r2SCAN run on AuBiF6 (Fm-3m) (remark: doubtful) finished: mean nearest-neighbor separation = 2.145 Å, average Bi-site bond length (6 nearest neighbors) = 2.192 Å
SevenNet-0 (machine-learned potential) run on SiO2 (P6222) finished: mean atomic volume = 14 Å³ per atom; vs measured: volume = 13.23 Å³/atom (diffraction)
BLYP+D3 run on ordered Sr0.5Ca0.5Se2 (P4/nbm) finished: electron effective mass m* = 0.40 m_e
PBEsol run on Pt-Ru-Ni-Al compound PtRuNi2Al4 (Amm2) finished: formation energy from the elements = -0.8 eV atom⁻¹
PBEsol run on chromium cobalt fluoride (CrCoF6) (R-3) finished: C13 = 34.10 GPa, C33 = 115.8 GPa, C44 = 59.42 GPa, largest single-site spin moment (m_max) = 2.838 μ_B, ν_VRH = 0.114, polycrystalline P-wave velocity = 4.754 km s⁻¹
HSE06 run on InSb (Cmcm), -0.5% biaxial strain in the (010) plane finished: average DOS within approximately ±0.4 eV of the Fermi level = 0.317 states/eV per atom
BEEF-vdW run on zinc iridium fluoride (ZnIrF6) (R-3) finished: magnetic moment = 0.1 μB per atom
r2SCAN run on Ir-Ni-Cu-Al compound Ir2NiCuAl2 (P4mm), -3.6% uniaxial deformation along [110] finished: a = 2.920 Å, lattice constant c = 17.64 Å, density = 12.39 g/cm^3, mean nearest-neighbor separation = 2.473 Å, shortest bond length from Ni to its first coordination sphere = 2.403 Å, first-shell Ni bond distance (max.) = 2.920 Å